{"compound": "tetragonal Y2RuNi3Ga4", "space_group": "P-4m2, No. 115", "method": "r2SCAN", "lattice constant a [Å]": 4.137, "length of lattice vector c [Å]": 9.580}
{"compound": "Pb2Sn2SSe3", "space_group": "R-3m", "method": "r2SCAN", "lattice constant a [Å]": 4.277, "length of lattice vector c [Å]": 41.94}
{"compound": "paratellurite (TeO2)", "method": "HSE06", "lattice constant a [Å]": 4.885, "length of lattice vector c [Å]": 7.724, "experiment": "a = 4.796, c = 7.626 Å (paratellurite, single crystal)"}
{"compound": "hexagonal La2LuScO6", "space_group": "P-6m2, No. 187", "system": "titanium substituting for lutetium, 1-in-4 replacement", "method": "r2SCAN", "lattice constant a [Å]": 3.773, "length of lattice vector c [Å]": 12.46, "⟨dNN⟩ (dopant site, 5-fold coordination) [Å]": 1.943, "volume change per atom [%]": -1.590}
{"compound": "hexagonal Hf6CoGa2", "space_group": "P-62m, No. 189", "system": "molybdenum substituting for hafnium (13-fold site), 5.56% Mo substitution", "method": "r2SCAN", "lattice constant a [Å]": 7.683, "length of lattice vector c [Å]": 3.307, "⟨dNN⟩ (dopant site, 13-fold coordination) [Å]": 3.061, "volume change per atom [%]": -1.538}
{"compound": "tetragonal LaScP", "space_group": "I4/mmm, No. 139", "method": "r2SCAN", "lattice constant a [Å]": 4.239, "length of lattice vector c [Å]": 15.82}
{"compound": "Mg4Sc4Sn4PN11", "space_group": "P1", "system": "middle pair", "method": "HSE06", "lattice constant a [Å]": 8.175, "unit-cell edge length b [Å]": 8.180, "length of lattice vector c [Å]": 10.59, "d_min(P–P) [Å]": 4.763}
{"compound": "Nb3Ni2", "space_group": "I4/mmm", "method": "r2SCAN", "lattice constant a [Å]": 3.204, "length of lattice vector c [Å]": 14.70, "calculated density [g/cm^3]": 8.717, "average nearest-neighbor distance [Å]": 2.658, "shortest interatomic distance d_min [Å]": 2.613}
{"compound": "trigonal IrGe4", "space_group": "P3121, No. 152", "system": "iron substituting for iridium, 1-in-6 replacement", "method": "r2SCAN", "lattice constant a [Å]": 6.210, "length of lattice vector c [Å]": 7.771, "⟨dNN⟩ (dopant site, 8-fold coordination) [Å]": 2.454, "volume change per atom [%]": -1.136}
{"compound": "BaCu3O4", "space_group": "Cmmm", "system": "Sn substituting for Cu (site 2 of 2), 1 in 12", "method": "r2SCAN", "remark": "doubtful", "lattice constant a [Å]": 5.523, "unit-cell edge length b [Å]": 11.01, "length of lattice vector c [Å]": 4.008, "⟨dNN⟩ (dopant site, 4-fold coordination) [Å]": 2.171, "volume change per atom [%]": 1.914}
{"compound": "orthorhombic BaPdAuGe2", "space_group": "Cmme, No. 67", "method": "r2SCAN", "lattice constant a [Å]": 6.452, "unit-cell edge length b [Å]": 6.484, "length of lattice vector c [Å]": 10.43}
{"compound": "tetragonal Ni4PdGa3", "space_group": "P4/mmm, No. 123", "method": "r2SCAN", "lattice constant a [Å]": 3.805, "length of lattice vector c [Å]": 6.693, "calculated density [g/cm^3]": 9.430, "average nearest-neighbor distance [Å]": 2.499, "average bond length from Ga to its 12 closest atoms [Å]": 2.571}
{"compound": "cubic Cs2KNiF6", "space_group": "Fm-3m, No. 225", "system": "rubidium substituting for cesium, 1-in-8 replacement", "method": "r2SCAN", "lattice constant a [Å]": 8.941, "⟨dNN⟩ (dopant site, 12-fold coordination) [Å]": 3.142, "volume change per atom [%]": 0.925}
{"compound": "BaSi2", "space_group": "P6/mmm", "method": "r2SCAN", "lattice constant a [Å]": 4.117, "length of lattice vector c [Å]": 5.127, "experiment": "a = 4.39, c = 4.83 Å (diffraction)"}
{"compound": "orthorhombic Cu2SiS3", "space_group": "Cmc21, No. 36", "method": "HSE06", "lattice constant a [Å]": 11.01, "unit-cell edge length b [Å]": 6.424, "length of lattice vector c [Å]": 6.059, "experiment": "a = 3.684, c = 6.004 Å (high-temperature form, 298 K, on the paper's own axes)"}
{"compound": "WC-type MoN", "space_group": "P-6m2, No. 187", "system": "lanthanum substituting for molybdenum, 12.5% La substitution", "method": "r2SCAN", "lattice constant a [Å]": 2.946, "length of lattice vector c [Å]": 2.913, "⟨dNN⟩ (dopant site, 6-fold coordination) [Å]": 2.423, "volume change per atom [%]": 8.656}
{"compound": "monoclinic Ga7P2Sb5", "space_group": "Cm, No. 8", "system": "silicon substituting for gallium (site 1 of 7), 1-in-21 replacement", "method": "r2SCAN", "lattice constant a [Å]": 7.303, "unit-cell edge length b [Å]": 4.216, "length of lattice vector c [Å]": 24.09, "⟨dNN⟩ (dopant site, 4-fold coordination) [Å]": 2.506, "volume change per atom [%]": 0.117}
{"compound": "monoclinic Sc3Ni7B2", "space_group": "C2/m, No. 12", "method": "PBEsol", "lattice constant a [Å]": 8.426, "unit-cell edge length b [Å]": 4.862, "length of lattice vector c [Å]": 7.438}
{"compound": "Ti6Pt7Al16", "space_group": "Fm-3m", "system": "Pd substituting for Pt (site 1 of 2), 1 in 7", "method": "r2SCAN", "lattice constant a [Å]": 12.15, "⟨dNN⟩ (dopant site, 8-fold coordination) [Å]": 2.526, "volume change per atom [%]": -0.115}
{"compound": "orthorhombic SiO2", "space_group": "Ibam, No. 72", "system": "selenium substituting for oxygen (site 1 of 2), 4.17% Se substitution", "method": "HSE06", "lattice constant a [Å]": 5.220, "unit-cell edge length b [Å]": 10.96, "length of lattice vector c [Å]": 8.974, "⟨dNN⟩ (dopant site, 2-fold coordination) [Å]": 2.216, "volume change per atom [%]": 4.787}
{"compound": "rhombohedral Co2NiAl5", "space_group": "R-3m, No. 166", "system": "mercury substituting for aluminum (site 3 of 3), 20% Hg substitution", "method": "r2SCAN", "lattice constant a [Å]": 2.749, "length of lattice vector c [Å]": 55.79, "⟨dNN⟩ (dopant site, 12-fold coordination) [Å]": 3.117, "volume change per atom [%]": 10.86}
{"compound": "tetragonal HfNbTi3C5", "space_group": "I4mm, No. 107", "system": "yttrium substituting for hafnium, 1-in-5 replacement", "method": "r2SCAN", "lattice constant a [Å]": 3.154, "length of lattice vector c [Å]": 22.13, "⟨dNN⟩ (dopant site, 6-fold coordination) [Å]": 2.323, "volume change per atom [%]": 1.058}
{"compound": "monoclinic SrBiO3", "space_group": "C2/c, No. 15", "system": "lead substituting for bismuth (site 2 of 2), 1-in-8 replacement", "method": "r2SCAN", "lattice constant a [Å]": 10.54, "unit-cell edge length b [Å]": 6.042, "length of lattice vector c [Å]": 10.33, "⟨dNN⟩ (dopant site, 6-fold coordination) [Å]": 2.240, "volume change per atom [%]": -0.476}
{"compound": "triclinic Pb8Sn2S5Se5", "space_group": "P-1, No. 2", "method": "PBEsol", "lattice constant a [Å]": 4.222, "unit-cell edge length b [Å]": 7.304, "length of lattice vector c [Å]": 17.41}
{"compound": "monoclinic SbTe5", "space_group": "P2/m, No. 10", "method": "r2SCAN", "lattice constant a [Å]": 5.865, "unit-cell edge length b [Å]": 4.269, "length of lattice vector c [Å]": 8.035}
{"compound": "trigonal Ti3VAl2C2", "space_group": "P-3m1, No. 164", "method": "r2SCAN", "lattice constant a [Å]": 3.007, "length of lattice vector c [Å]": 27.15}
{"compound": "B-V2O5", "system": "rhodium substituting for vanadium, 25% Rh substitution", "method": "r2SCAN", "lattice constant a [Å]": 12.19, "unit-cell edge length b [Å]": 4.644, "⟨dNN⟩ (dopant site, 3-fold coordination) [Å]": 1.912, "volume change per atom [%]": 1.296}
{"compound": "hexagonal Mn3ZnC2", "space_group": "P63/mmc, No. 194", "method": "PBEsol", "lattice constant a [Å]": 2.851, "length of lattice vector c [Å]": 16.86}
{"compound": "tetragonal Sc2Rh4Pt2B", "space_group": "I4/mmm, No. 139", "method": "r2SCAN", "lattice constant a [Å]": 5.690, "length of lattice vector c [Å]": 7.975}
{"compound": "orthorhombic Pb4S3Te", "space_group": "Cmmm, No. 65", "system": "phosphorus substituting for sulfur (site 2 of 2), 1-in-12 replacement", "method": "r2SCAN", "lattice constant a [Å]": 8.582, "unit-cell edge length b [Å]": 12.22, "length of lattice vector c [Å]": 4.341, "⟨dNN⟩ (dopant site, 6-fold coordination) [Å]": 2.899, "volume change per atom [%]": -0.801}
{"compound": "A15 Nb3Ir", "system": "sodium substituting for niobium, 1-in-24 replacement", "method": "r2SCAN", "lattice constant a [Å]": 5.149, "⟨dNN⟩ (dopant site, 14-fold coordination) [Å]": 3.006, "volume change per atom [%]": -0.066}
{"compound": "rhombohedral In3GaP4", "space_group": "R3m, No. 160", "system": "antimony substituting for phosphorus (site 4 of 8), 1-in-24 replacement", "method": "r2SCAN", "lattice constant a [Å]": 4.115, "length of lattice vector c [Å]": 80.91, "⟨dNN⟩ (dopant site, 4-fold coordination) [Å]": 2.737, "volume change per atom [%]": 1.390}